Task: estimate the r²SCAN result for K2N2Cl (C2/m).
Answer: electronic DOS in a window of about ±0.4 eV centered on the Fermi energy 0.486 states/eV per atom

Task: estimate the PBE0 result for AgHg2GaSe4 (I-42m).
Answer: average volume per atom 27.2 Å3/atom

Task: estimate the HSE result for Hf3Si (Pm-3m).
Answer: mean Fermi velocity ⟨v_F⟩ 4.641 10⁵ m/s

Task: estimate the GGA-PBEsol result for Sc3Zr (P4/mmm) (remark: without LO-TO splitting).
Answer: highest Γ-point phonon frequency 190 1/cm

Task: estimate the PET-OMAD-S (machine-learned potential) result for LuWN3 (Ama2).
Answer: lowest optical phonon frequency at Γ (imaginary shown as negative) 68.41 1/cm

Task: estimate the GGA-PBEsol result for KSc2BiO6 (R3) (at a pressure of 8 GPa).
Answer: ε(0) 13.7

Task: estimate the evGW@r2SCAN result for Cs3Li3Bi2 (R-3m).
Answer: calculated band gap E_g 1.82 eV

Q: What does GGA-PBEsol give for Tl3AsSe3 (R3m)?
A: The average volume per atom is 27.8 Å3/atom.
In experiments on Tl3AsSe3 (R3m), the volume is 28.50 Å³/atom (diffraction).

Task: estimate the DFT-LDA result for InAl4P2Sb3 (R3m) (on the lattice of InAl4P2As3).
Answer: electronic DOS in a window of about ±0.2 eV centered on the Fermi energy 0.097 states/eV per atom

Task: estimate the r²SCAN result for Ir6Zn3ZrAl2 (Immm).
Answer: lowest optical phonon frequency at Γ (imaginary shown as negative) 86.81 1/cm

Q: What does DD-PBE0 give for Cu2ZnI4 (I-42m)?
A: The calculated band gap E_g is 3.35 eV.
Experiment gives Cu2ZnI4 (I-42m) a band gap of 3.1 eV (film, optical absorption).

Task: estimate the HSE03 result for barium monoferrite (BaFe2S4).
Answer: magnetization M 0.00 μ_B/atom

Task: estimate the r²SCAN result for NaAgCdGeSe4 (I-4).
Answer: average volume per atom 27.4 Å3/atom

Q: What does HSE give for ZrRhPdAu (Pmmm) (-1.6% uniaxial strain parallel to [010]) (remark: without LO-TO splitting)?
A: The highest Γ-point phonon frequency is 203 1/cm.

Q: What does SevenNet-l3i5 (machine-learned potential) give for Ga4AlP2As3 (R3m)?
A: The second-order elastic constant C44 is 29.61 GPa, the Hill-averaged Poisson ratio is 0.282, the Vickers hardness (empirical model) is 5.092 GPa, the longitudinal wave velocity of the polycrystalline aggregate is 5.031 km/s, the v_t (polycrystal) is 2.770 km/s and the θ_D from elastic constants is 326.1 K.

Task: estimate the MS-B86bl result for SrAuZn (Imma) (remark: doubtful: it includes the strain energy of another functional's geometry).
Answer: formation energy -0.42 eV atom⁻¹

Q: What does MACE-MPA-0 (machine-learned potential) give for CsRb3Pb4Br12 (Pm)?
A: The formation energy is -1.45 eV atom⁻¹.

Q: What does SOGGA give for Li2BaMg2Ge2 (R-3m)?
A: The average volume per atom is 22.1 Å3/atom.
In experiments on Li2BaMg2Ge2 (R-3m), the volume is 22.88 Å³/atom (298 K, diffraction).

Q: What does r²SCAN give for Ag2Ga2GeO6 (C2/m) (at 9 GPa)?
A: The calculated band gap E_g is 1.54 eV.

Task: estimate the HSE result for TiS2 (titanium disulphide) (P42/mnm).
Answer: lowest optical phonon frequency at Γ (imaginary shown as negative) -73.45 1/cm

Task: estimate the PET-OMAD-S (machine-learned potential) result for SnGeSeTe (R3m).
Answer: bulk modulus B_0 39 GPa

Task: estimate the r²SCAN result for TaNb5As2P4 (Imm2) (under biaxial strain of -3% in the (001) plane).
Answer: average volume per atom 16.0 Å3/atom

Q: What does rVV10 give for ZrHfS3Se (P3m1)?
A: The harmonic average of the effective mass of holes over crystal directions is 0.310 m0, the shear modulus (VRH average) is 24.26 GPa, the Hill-averaged Young's modulus is 60.12 GPa, the second-order elastic constant C11 is 128.1 GPa and the second-order elastic constant C12 is 26.79 GPa.

Q: What does MACE-MPA-0 (machine-learned potential) give for LaIn2Ge2 (P-3m1)?
A: The average volume per atom is 26.1 Å3/atom.

Q: What does r²SCAN give for GdAlO3 (gadolinium orthoaluminate) (R-3c)?
A: The calculated band gap E_g is 4.47 eV.
When GdAlO3 (Pnma) is measured, the optical gap is 7.08 eV (host exciton energy).

Task: estimate the r²SCAN result for BeHg2Te3 (Cmc21) (remark: without LO-TO splitting).
Answer: highest Γ-point phonon frequency 433 1/cm

Task: estimate the r²SCAN result for Sr2PbO4 (strontium orthoplumbate) (Pbam).
Answer: lowest optical phonon frequency at Γ (imaginary shown as negative) 69.03 1/cm, κ_l,avg (300 K) 6.733 W/m·K and orientation-averaged phonon thermal conductivity at 300 K for isotopically pure material 6.747 W/m·K

Task: estimate the GGA-PBEsol result for Zn3SbI3 (Pm).
Answer: formation energy -0.47 eV atom⁻¹

Q: What does r²SCAN give for V2Co3Ni (Cmmm)?
A: The lattice parameter a is 3.582 Å, the unit cell dimension b is 10.85 Å, the cell parameter along the c axis is 3.369 Å, the mass per unit volume is 8.557 g/cm3, the mean nearest-neighbour distance is 2.433 Å and the shortest Ni nearest-neighbour distance is 2.459 Å.

Q: What does PET-OMat-S (machine-learned potential) give for InGa3Sb2As2 (R3m)?
A: The lowest optical phonon frequency at Γ (imaginary shown as negative) is 33.81 1/cm.

Q: What does HSE give for InScMo2O8 (P-3m1) (with the lattice vectors of InAlMo2O8)?
A: The calculated minimum direct band gap is 3.312 eV.

Task: estimate the r2SCAN+D3(BJ) result for CdI2-type zirconium(IV) telluride (+2% uniaxial strain parallel to [11-20]).
Answer: lattice parameter a 3.994 Å, cell parameter along the c axis 6.676 Å, mass per unit volume 6.164 g/cm3, mean nearest-neighbour distance 2.898 Å, shortest Te nearest-neighbour distance 2.898 Å and largest Te–ligand distance in the first coordination shell 2.913 Å
Measurements on unstrained ZrTe2 (P-3m1) find a density of 6.38 g/cm³. Measurements on unstrained ZrTe2 (octahedral, P-3m1) find a = 3.95, c = 6.63 Å (metal-rich sample).